In the lab, Y3GaO6 (Cmc21) shows a band gap of 5.49 eV (powder, UV-visible absorption). With hybrid DFT (HSE06), we obtain for Y₃GaO₆ (No. 146) a calculated VBM–CBM gap of 5.71 eV.
With hybrid DFT (HSE06), we obtain for In8P3As5 (Pm) (+1% biaxial strain in the (001) plane) a calculated VBM–CBM gap of 0.62 eV.
Calculations on hexagonal Li3P (P63/mmc) (+2% biaxial strain in the (0001) plane) with GW (G₀W₀@PBEsol) yield a calculated VBM–CBM gap of 1.56 eV.
Calculations on Ti₂Al₃C₄ (No. 194) (at the lattice parameters of Zr₂Al₃C₄) with DFT-PBEsol yield a calculated VBM–CBM gap of 0.00 eV.
With DFT-PBE, we obtain for a sheet of ordered MnPS₁.₅Te₁.₅ (strained +1% along both in-plane axes) a calculated VBM–CBM gap of 0.00 eV.
With DFT-PBE, we obtain for Pd₆GeSi₂ (No. 174) (-3% biaxial strain parallel to (0001)) a calculated VBM–CBM gap of 0.00 eV.
With PBE+D3(BJ), we obtain for MgSnO₂ (No. 6) a calculated VBM–CBM gap of 1.96 eV.
With DFT-PBEsol, we obtain for LiSbO₂ (No. 15) a calculated VBM–CBM gap of 1.84 eV.
With DFT-PBE, we obtain for Ni₃Hg₂Ga (No. 123) (uniaxial strain ∥ [110]: -0.75%) a calculated VBM–CBM gap of 0.00 eV.
Calculations on SnSi₂Ge₃ (No. 21) (-1% biaxial strain parallel to (001)) with HSE06@PBE yield a calculated VBM–CBM gap of 0.76 eV.
Calculations on Pb₂AsTaO₆ (No. 38) with DFT-PBEsol yield a calculated VBM–CBM gap of 0.65 eV.
In the lab, MgO (phase not stated) shows a band gap of 7.8 eV (bulk value, approximate). With GW (G₀W₀@PBE), we obtain for B4 MgO a calculated VBM–CBM gap of 5.61 eV.